{"compound": "AlB2-type MnB2", "method": "LAK", "lattice constant a [Å]": 3.023, "cell length c [Å]": 3.117, "expt.": "a = 3.009, c = 3.039 Å"}
{"compound": "B27 FeB", "method": "vdW-DF2", "net spin moment [μB/atom]": 0.60, "expt.": "saturation moment per atom = 0.56 μB (FeB type, bulk magnetic measurements)"}
{"compound": "Cs2AgBiCl6 double perovskite", "method": "DFT (r2SCAN)", "C33 [GPa]": 45.6, "C44 [GPa]": 8.8, "C66 [GPa]": 8.8, "expt.": "C44 = 8.6 GPa (give or take 1, at 293 K, by Brillouin light scattering, on a single crystal)"}
{"compound": "W18O49", "space_group": "P2/m", "method": "HSE06+D3", "enthalpy of formation [eV/atom]": -2.01, "expt.": "formation enthalpy = -13800 kJ/mol, or -2.13 eV/atom (monoclinic)"}